With r²SCAN, we obtain for VSeO4 [P2_1/c, monoclinic] (FM state) a lattice constant b of 9.805 Å, a cell parameter along the c axis of 8.051 Å, a ρ of 4.157 g cm⁻³ and a lattice angle β of the conventional cell of 98.70 degrees. Experimentally, VSeO4 (P21/c) has a = 4.017, b = 9.788, c = 8.001 Å (on the paper's own axes).
With PBE+D3(BJ), we obtain for ordered CdS0.5Se0.5 [P3m1, trigonal] (ε_biax = +2.25% in the (0001) plane) a total energy per atom referenced to zero strain of 6.331 meV atom⁻¹ and a mean in-plane stress (negative in compression) of 1.796 GPa.
Calculations on BaTe [Fm-3m, cubic] (with the lattice vectors of EuTe) with MACE-MPA-0 (machine-learned potential) yield a bulk modulus of 72 GPa. In the lab, unstrained BaTe (6-coordinated) shows a bulk modulus of 29.4 GPa.
With MACE-MPA-0 (machine-learned potential), we obtain for TiSiO4 [P-6m2, hexagonal] a heat of formation of -3.05 eV per atom.
With HSE06, we obtain for SrCaSn2O6 [Fm-3m, cubic] (P = 5 GPa) a calculated bandgap of 3.82 eV.
Calculations on MgScS2I [I-4m2, tetragonal] with PBEsol yield a lowest zone-centre optic mode frequency (negative when imaginary) of 48.32 cm^-1.
Calculations on BePbAs2 [R3m, rhombohedral] (-1.2% uniaxial deformation along [11-20]) with PET-OMAD-S (machine-learned potential) yield an atomic volume of 22.9 A^3/atom.
With PET-OMAD-S (machine-learned potential), we obtain for Ag3In3Sn2 [Pmm2] (remark: without LO-TO splitting) a maximum zone-center phonon frequency (no LO-TO splitting) of 150 cm^-1.
With PBE, we obtain for PtNi3Si4 [Pmc2_1, orthorhombic] an atomic volume of 13.0 A^3/atom.
Calculations on a sheet of CdI2 with HSE06@PBE yield an ionization energy of 7.00 eV.
With SevenNet-0 (machine-learned potential), we obtain for ordered Ta0.5Nb0.5W2 [F-43m, cubic] a lowest zone-centre optic mode frequency (negative when imaginary) of 35.25 cm^-1.
Calculations on PdAg2Cu3Sn2 [Pm, monoclinic] ([010], [001] shear strain component = +1.5%) with PBE yield a mean distance to the closest neighbouring atom of 2.755 Å, a minimum first-shell coordination distance d_min of Pd of 2.767 Å and a first-shell Pd bond distance (max.) of 3.039 Å.